| Formula | Symmetry | System | Method | Remark | Result | experiment |
|---|---|---|---|---|---|---|
| pre-perovskite PbTiO3 | I4/m | +2% uniaxial strain along [110] | optB88-vdW | - | calculated E_gap 2.44 eV | - |
| monoclinic TaNbV2O10 | Pm | (100)-plane biaxial strain: -2.4% | DFT-r2SCAN | - | mean atomic volume 12.8 A^3/atom | - |
| rhombohedral TaNb3N4 | R-3m | - | DFT-r2SCAN | - | average DOS within approximately ±0.2 eV of the Fermi level 0.440 states/eV per atom | - |
| tetragonal Mg2YCSb | P4/mmm | - | DFT-PBEsol | - | Debye temperature (elastic) 456.1 K | - |
| trigonal ReMo3S4Te4 | P3m1 | - | DFT-r2SCAN | - | average DOS within approximately ±0.4 eV of the Fermi level 0.268 states/eV per atom | - |
| hexagonal close-packed Os | - | under biaxial strain of +2.25% in the (0001) plane, other dimensions fixed | DFT-PBEsol | - | average DOS within approximately ±0.2 eV of the Fermi level 0.606 states/eV per atom; mean Fermi speed 7.564 10⁵ m/s; elastic strain energy 42.75 meV per atom; average in-plane normal stress (+ tensile, − compressive) 20.49 GPa | - |
| rhombohedral Ca2N | R-3m | - | DFT-PBEsol | - | average DOS within approximately ±0.2 eV of the Fermi level 0.300 states/eV per atom; mean Fermi speed 4.590 10⁵ m/s; isotropically averaged Drude plasma energy 2.744 eV; Drude plasma frequency for light polarized in the basal plane 3.299 eV; intraband plasma energy for polarisation parallel to the c axis 0.904 eV; bulk resistivity × MFP, directional mean 32.48 10⁻¹⁶ Ω m² | plasma energy = 2.78 eV (Drude-Lorentz fit to reflectivity) |
| cubic YBO3 | Pm-3m | - | HSE06@PBE | - | calculated E_gap 4.66 eV | - |
| In4AlAsSb4 | R3m | - | PET-OMAD-S (machine-learned potential) | - | GH 23.32 GPa; VRH Young's modulus 59.99 GPa; single-crystal elastic constant C11 82.95 GPa; single-crystal elastic constant C12 31.68 GPa; single-crystal elastic constant C13 25.99 GPa; single-crystal elastic constant C33 87.42 GPa | - |
| rhombohedral Ta3Co8Al | R3m | - | DFT-PBE | - | average DOS within approximately ±0.4 eV of the Fermi level 1.318 states/eV per atom; spin polarisation of the electronic states near the Fermi level -22.15 %; maximum spin magnetic moment on a single atom 0.493 μ_B | - |
| trigonal SrCeO3 | P3m1 | under biaxial strain of -3% in the (0001) plane, other dimensions fixed | PBEsol+U | doubtful | electron effective mass 6.41 m₀ | - |
| InScAl2O6 | I-42m | on the lattice of YScAl2O6 | DFT-HSE06 | - | calculated E_gap 3.04 eV | - |
| SiGe | P-3m1 | on the lattice of SiSn | PET-MAD-S 1.6 (machine-learned potential) | - | GH 37.69 GPa; VRH Young's modulus 77.19 GPa; single-crystal elastic constant C11 86.62 GPa; single-crystal elastic constant C12 8.22 GPa; single-crystal elastic constant C13 -2.87 GPa; single-crystal elastic constant C33 68.50 GPa | - |
| AlB2P3 | P3m1 | - | DFT-r2SCAN | doubtful: it includes the strain energy of another functional's geometry | heat of formation -0.01 eV per atom | - |
| hexagonal InTe | P-6m2 | - | PET-MAD-S 1.6+D3(BJ) (machine-learned potential) | - | bulk modulus B0 26 GPa | InTe (I4/mcm): bulk modulus = 28.7 GPa (high-pressure diffraction) |
| monoclinic MgZn4O5 | C2/m | - | MACE-MPA-0+D3(BJ) (machine-learned potential) | - | mean atomic volume 9.8 A^3/atom | - |